Compound & Symmetry & System & experiment & Functional & Result \\
\hline
Pb2InTaO6 & Fm-3m & - & - & HSE06 & heat of formation -1.83 eV atom⁻¹ \\
BaSeF & C2/m & - & - & r2SCAN+rVV10 & mass density 5.33 g/cm³; formation energy with respect to competing phases 23 meV per atom; energy of cohesion 4.86 eV atom⁻¹ \\
SrCrO$_4$ & I4$_1$/a & - & SrCrO4 (P21/c): volume = 14.26 Å³/atom (diffraction) & PBE & atomic volume 14.3 Å^3/atom \\
Ni$_3$CdB & Pm$\bar{3}$m & - & - & r2SCAN & shear modulus G 52 GPa; elastic modulus (E) 142 GPa \\
Ca$_2$PbF$_6$ & P$\bar{6}$2m & - & - & HSE06 & calculated direct band gap 6.88 eV; mass density 5.38 g/cm³; formation energy with respect to competing phases 102 meV per atom \\
NaVMo$_2$O$_8$ & P2 & - & - & r2SCAN+U & atomic volume 11.4 Å^3/atom \\
alpha-FeF$_3$ & - & transition: Néel & Curie-Weiss temperature = -610 K (crystalline) & r2SCAN+U fit to orders & θ$_{CW}$ (fit to energies of magnetic configurations) -566 K; spin-wave bandwidth (total-energy mapping method) 55 meV; magnon velocity v$_m$ by energy-mapping analysis 18.3 km/s \\
Li2CaYbBi2 & P-3m1 & - & - & r2SCAN & mass density 6.95 g/cm³; formation energy with respect to competing phases 27 meV per atom; energy of cohesion 2.87 eV atom⁻¹; electronic density of states at the Fermi level N(E$_F$) 0.12 per eV per atom \\